DFT results

[SevenNet-0 (machine-learned potential)] In4AlP4Sb [Cm]: formation energy = -0.24 eV per atom
[DFT-PBEsol] Nb3MoO6 [R3]: formation energy = -2.20 eV per atom
[DFT-PBE] titanium manganese silicide Ti3Mn3Si8 [Pmm2]: formation energy = -0.23 eV per atom
[DFT (LDA)] Cu-Sn compound CuSn4 [Ccce]: formation energy = 0.08 eV per atom
[DFT (r2SCAN)] indium gallium oxide In3GaO6 [R3] (remark: doubtful: it includes the strain energy of another functional's geometry): formation energy = -1.89 eV per atom
[DFT (LDA)] calcium dicarbide-III: formation energy = 0.09 eV per atom; vs experiment: CaC2 (I4/mmm): formation enthalpy = -14.8 kcal/mol, or -0.214 eV/atom (298 K)
[DFT (r2SCAN)] Ir-Co-Ni compound IrCo2Ni [Pmm2] (remark: doubtful: it includes the strain energy of another functional's geometry): formation energy = -0.01 eV per atom
[rVV10] HfO2 (hafnium(IV) oxide) [P42/nmc]: formation energy = -3.74 eV per atom; vs experiment: HfO2 (phase not stated): formation enthalpy = -271.5 kcal/mol (298 K)
[MS2] ZrSiO4 (zirconium(IV) silicate) [P2] (remark: doubtful: it includes the strain energy of another functional's geometry): formation energy = -3.12 eV per atom; vs experiment: ZrSiO4 (I41/amd): formation enthalpy = -2024 kJ/mol (298 K, NIST-JANAF thermochemical tables)
[MACE-MPA-0 (machine-learned potential)] Pd3Fe [C2/m]: formation energy = -0.07 eV per atom; vs experiment: Pd3Fe (Pm-3m): formation enthalpy = -63.99 kJ/mol (high-temperature direct synthesis calorimetry)
[DFT-PBE] silver indium tin antimonide Ag9InSnSb [P4mm]: formation energy = -0.01 eV per atom
[DFT (r2SCAN)] GeSi3 [P3m1]: formation energy = 0.02 eV per atom
[DFT-PBE] TiMo2Si2C5 [R3m]: formation energy = 0.07 eV per atom
[DFT (LDA)] Cs2FI [P4/mbm]: formation energy = -2.27 eV per atom
[PET-MAD-S 1.6 (machine-learned potential)] Lu-Y-Os-Mg compound LuYOsMg [F-43m]: formation energy = -0.22 eV per atom
[RPBE+D3] beta-trisilicon tetranitride (remark: doubtful: it includes the strain energy of another functional's geometry): formation energy = -0.97 eV per atom; vs experiment: formation enthalpy = -828 kJ/mol (powder, 298.15 K, fluorine combustion calorimetry)